First-principles data

According to PBEsol, In2NAs [#156] (ε_biax = +3% in the (10-10) plane) (remark: doubtful) has a mean Fermi speed of 3.614 10⁵ m/s.
At the HSE12 level, Lu3AuO6 [#2] shows a bulk elastic modulus of 168 GPa.
At the HSE06 level, KAlS2 [#166] shows a softest optical mode frequency at q = 0 (negative if unstable) of 115.6 cm-1.
At the PBEsol on HSE06 bands with spin–orbit coupling level, AlBN2 [#115] shows a directionally averaged electron mobility at 300 K of 462.5 cm²/Vs, a 300 K electron mobility parallel to the basal plane of 465.4 cm²/Vs, a μe,∥c (300 K) of 456.7 cm²/Vs, a μe along the stress axis at 300 K of 465.4 cm²/Vs and an average electron mobility perpendicular to the stress at 300 K of 461.1 cm²/Vs.
At the HSE06+D3(BJ) level, ZrSe3 [#11] (ε_biax = +3% in the (001) plane) shows a V/N of 23.4 Å³ per atom. Experimentally, unstrained ZrSe3 (P21/m) has a volume of 23.89 Å³/atom (diffraction).
According to r²SCAN+SOC, Sr2SnSiGe [#6] has a formation energy from the elements of -0.58 eV/atom.
At the HSE06 level, W5Ta4 [#12] shows a density of states N(E) averaged over approximately EF ± 0.2 eV of 0.496 states/eV per atom.
According to r2SCAN, Li3CeBi2 [#164] (+1.5% biaxial strain parallel to (10-10), zero out-of-plane strain) has a calculated band gap Eg of 0.46 eV.
At the PET-OMat-S (machine-learned potential) level, MgCd4SeTe4 [#44] shows a V/N of 34.6 Å³ per atom.
According to vdW-DF, Sr3FeNb2O9 [#164] has a net spin moment of 0.27 Bohr magnetons per atom.
At the PBEsol level, C3Si4Ge7 [#160] shows a softest optical mode frequency at q = 0 (negative if unstable) of 46.76 cm-1.
According to OFR2, SiP [R3m] (+3% uniaxial strain along [1-100], other dimensions held) (remark: doubtful: the gap is so narrow that the bands may be crossed or inverted) has a calculated band gap Eg of 0.14 eV. When unstrained SiP (Cmc21) is measured, the band gap is 1.71 eV.